Computed values

PET-OMAD-S (machine-learned potential) predicts that CSi10Sn [C222, No. 21] has a longitudinal sound velocity vl (polycrystalline) of 7.421 km s⁻¹, a S-wave velocity of the polycrystalline material of 4.242 km s⁻¹ and an elastic-constant Debye temperature TD of 527.6 K.

GGA-PBEsol gives the point defect Mg_Sb in GeSb2Te4 [R-3m, No. 166] (1 out of 8) a D(E) averaged from about 0.4 eV below to about 0.4 eV above EF of 0.392 states/eV per atom.

GGA-PBEsol gives the point defect As_S (site 5 of 5) in Cd6S5Se [P3m1, No. 156] (20% As-doped) (remark: doubtful) a total spin moment ms of the cell of 0.184 μ_B and a maximum local spin moment of 0.078 μ_B.

GGA-PBEsol predicts that the point defect Mo_Nb in D0a NbNi3 (1 out of 8) has an energy of substitution of 0.82 eV.

GGA-PBEsol predicts that the point defect W_Nb in N3NbTi2 [I4/mmm, No. 139] (1 out of 5) has an energy of substitution of 2.09 eV.

GGA-PBEsol predicts that InAlSb2 [Pmn21] has a formation enthalpy of -0.07 eV/atom.

r²SCAN gives Mo2N6Ta3W [P3, No. 143] (remark: doubtful: the average over energy may be far from the value at the Fermi level itself, and can even change the other way) a D(E) averaged from about 0.4 eV below to about 0.4 eV above EF of 0.453 states/eV per atom.

PET-MAD-S 1.6 (machine-learned potential) gives In5AsSb4 [I-4m2] a volume per atom of 33.6 Å^3/atom.

GGA-PBEsol predicts that the neutral point defect V_Sb in stibiocolumbite (NbO4Sb) (48-atom supercell) has a calculated largest energy gap near the Fermi level of 1.414 eV and a calculated electronic gap between occupied and empty levels of 0.000 eV. Experiment gives undoped NbO4Sb (Pna21) a band gap of 3.1 eV (powder, diffuse reflectance).

PBE0 predicts that wurtzite BP has a calculated bandgap of 2.46 eV. In the lab, BP (F-43m) shows a band gap of 2.0 eV (300 K).

LDA gives the neutral point defect V_Al (site 1 of 6) in Al6As3PSb2 [Pmm2, No. 25] (relative to the pure elements, supercell of 24 atoms) a formation enthalpy of 3.81 eV.

PET-MAD-S 1.6 (machine-learned potential) predicts that a neutral Si vacancy (next to 2 Si and 2 Sn) in SnSi2 [Cm] (30-atom cell, Sn-rich) has a formation enthalpy of 2.75 eV.

HSE predicts that the (110) surface of Ca3CdO4 [P4/mmm, No. 123] (11.9 Å thick film) has a calculated minimum direct energy gap of 3.578 eV.

MACE-MPA-0+D3(BJ) (machine-learned potential) gives a neutral O vacancy (site 4 of 4) in HAl5O8 [P63mc] (28-atom cell, from the pure elements) a formation enthalpy of 8.08 eV.

r2SCAN+D3(BJ)-ATM gives hexagonal La2O3 [P-3m1, No. 164] a volume per atom of 16.3 Å^3/atom. In experiments on La2O3 (Ia-3), the volume is 18.62 Å³/atom (diffraction).

r²SCAN gives the point defect Sc_Ca in cotunnite-type CaH2 [Pnma, No. 62] (1 out of 8) (remark: doubtful: the moment doesn't fit the electron count, so bands are partly filled on this k-mesh) a total spin moment ms of the cell of 0.719 μ_B and a maximum local spin moment of 0.232 μ_B.